{"formula": "Mn₇Pd₉", "sg": "I4/mmm", "case": "at 9 GPa", "xc": "DFT (r2SCAN)", "remark": "not the ground state", "cell volume per atom [Å³ per atom]": 14}
{"formula": "Ni₄Cu₃Ag₂", "sg": "Imm2", "xc": "DFT (r2SCAN)", "density of states N(E) averaged over approximately EF ± 0.2 eV [states/eV per atom]": 0.903, "DOS spin polarization near EF [%]": -61.17, "maximum local spin moment [μ_B]": 0.436}
{"formula": "AgAl₃P₂Se₂", "sg": "P4̄m2", "xc": "WC", "remark": "doubtful", "harmonic mean of the directional hole effective masses [mₑ]": 0.479}
{"formula": "Ba₂Ca₂Zn₂AsPBi₂", "sg": "Cm", "case": "using the Ba₂Ca₂Cd₂AsPBi₂ cell parameters", "xc": "hybrid DFT (HSE06)", "calculated minimum direct energy gap [eV]": 0.713}
{"formula": "YNi2Ga", "sg": "P63/mmc", "xc": "DFT (r2SCAN)", "calculated band-gap energy [eV]": 0.0}
{"formula": "UIr₂Ge₂", "sg": "I4/mmm", "case": "+3% (001) biaxial strain", "xc": "CHGNet 0.3.0 (machine-learned potential)", "remark": "not the ground state; without LO-TO splitting", "highest-frequency Γ mode without LO–TO splitting [cm⁻¹]": 239}
{"formula": "α-Sr2VO4", "sg": "I4/mmm", "case": "-0.5% biaxial strain in the (100) plane", "xc": "OFR2", "magnetization M [μB/atom]": 0.1}
{"formula": "NbFe3Te4", "sg": "P-43m", "xc": "PET-OMat-S (machine-learned potential)", "ΔEf [eV/atom]": 0.0}
{"formula": "Mo₁₅Co", "sg": "Pm3̄m", "case": "under uniaxial strain of -0.75% in the [111] direction", "xc": "DFT (PBEsol)", "density of states N(E) averaged over approximately EF ± 0.4 eV [states/eV per atom]": 0.798, "DOS spin polarization near EF [%]": -3.70, "maximum local spin moment [μ_B]": 1.219, "strain energy Es [meV per atom]": 0.832, "σ_uniaxial (tensile > 0) [GPa]": -2.223}
{"formula": "GeCu₃O₄", "sg": "Pc", "case": "using the SnCu₃O₄ cell parameters", "xc": "hybrid DFT (HSE06)", "magnetization M [μB/atom]": 0.1}
{"formula": "Pb₄SnS₃Se₂", "sg": "I4/mmm", "xc": "MACE-MPA-0 (machine-learned potential)", "remark": "without LO-TO splitting", "highest-frequency Γ mode without LO–TO splitting [cm⁻¹]": 245}
{"formula": "PbHgZn₂Se₄", "sg": "P3m1", "xc": "DFT (PBEsol)", "effective mass of electrons [mₑ]": 0.54}
{"formula": "Ti₃MoRu₃Co", "sg": "P4mm", "xc": "PBEsol+DMFT", "calculated band-gap energy [eV]": 0.0}
{"formula": "zincblende Sn₀.₅Ge₀.₅", "xc": "PET-OMat-S (machine-learned potential)", "bulk modulus B [GPa]": 43}
{"formula": "HgGa4P4Te", "sg": "R3m", "xc": "DFT (PBEsol)", "ΔEf [eV/atom]": -0.3}
{"formula": "Cu2Pb3Se3Te2", "sg": "R-3m", "xc": "DFT (r2SCAN)", "density of states N(E) averaged over approximately EF ± 0.2 eV [states/eV per atom]": 0.694}
{"formula": "NiSe2", "sg": "C2/m", "xc": "DFT (r2SCAN)", "density of states N(E) averaged over approximately EF ± 0.2 eV [states/eV per atom]": 0.530}
{"formula": "BaBiCuS3", "sg": "Cmcm", "xc": "B1WC", "calculated band-gap energy [eV]": 2.4}
{"formula": "LuBiO₄", "sg": "P2₁/c", "case": "under uniaxial strain of -1% in the [001] direction", "xc": "hybrid DFT (HSE06)", "longest Bi–X distance (X = first-shell neighbor) [Å]": 2.114}
{"formula": "HfTaW₂Si₄", "sg": "Pmmm", "xc": "r2SCAN+SOC", "calculated band-gap energy [eV]": 0.0}
{"formula": "NbRu₃O₈", "sg": "C2/m", "case": "at 5 GPa", "xc": "AM05", "cell volume per atom [Å³ per atom]": 11}
{"formula": "PdNb2S6", "sg": "C2/m", "case": "-1% uniaxial strain along [010]", "xc": "rVV10", "density of states N(E) averaged over approximately EF ± 0.2 eV [states/eV per atom]": 0.178, "strain energy Es [meV per atom]": 0.943, "σ_uniaxial (tensile > 0) [GPa]": -1.507}
{"formula": "Cu₆AlSn", "sg": "P6̄m2", "case": "using the Cu₆InSn cell parameters", "xc": "SevenNet-l3i5 (machine-learned potential)", "Hill-averaged shear modulus GH [GPa]": 22.56, "Young's modulus E in the Hill approximation [GPa]": 62.12, "elastic stiffness constant C11 [GPa]": 105.3, "elastic stiffness constant C12 [GPa]": 67.89, "elastic stiffness constant C13 [GPa]": 71.48, "elastic stiffness constant C33 [GPa]": 129.3}
{"formula": "MoO2", "sg": "Fm-3m", "xc": "MACE-MPA-0 (machine-learned potential)", "cell volume per atom [Å³ per atom]": 11, "experimental value": "MoO2 (P21/c): volume 10.96 Å³/atom (diffraction)"}
{"formula": "La₂PdCdSb₂O₂", "sg": "P4̄m2", "xc": "BLYP", "remark": "doubtful: it includes the strain energy of another functional's geometry", "ΔEf [eV/atom]": -1.8}
{"formula": "RuW₃Ni₂Cu₂Al₈", "sg": "Fmmm", "xc": "DFT (r2SCAN)", "bulk modulus B [GPa]": 172}
{"formula": "Cu₂Ga₄S₆IBr", "sg": "P1", "case": "at 4.5 GPa", "xc": "DFT (PBEsol)", "calculated band-gap energy [eV]": 0.9}
{"formula": "Ir₅Co", "sg": "Cmmm", "xc": "DFT (PBEsol)", "cell volume per atom [Å³ per atom]": 13}
{"formula": "RuAl5", "sg": "P4/mmm", "xc": "DFT (PBEsol)", "cell volume per atom [Å³ per atom]": 15}
{"formula": "Sr₂AgBi", "sg": "P4/mmm", "case": "P4/mmm starting geometry (form 1)", "xc": "N12", "min. optical phonon freq. at Γ (imag. as negative) [cm⁻¹]": 64.17}
{"formula": "Co₃Ru₂", "sg": "P4/mmm", "xc": "DFT (r2SCAN)", "transverse wave speed cT in a polycrystalline solid [km/s]": 3.177, "θD from elastic constants [K]": 460.6}
{"formula": "Al6As5Sb", "sg": "P3m1", "xc": "DFT (PBEsol)", "harmonic mean of the directional hole effective masses [mₑ]": 0.278, "Hill-averaged shear modulus GH [GPa]": 37.23, "Young's modulus E in the Hill approximation [GPa]": 94.48, "elastic stiffness constant C11 [GPa]": 124.5, "elastic stiffness constant C12 [GPa]": 42.98}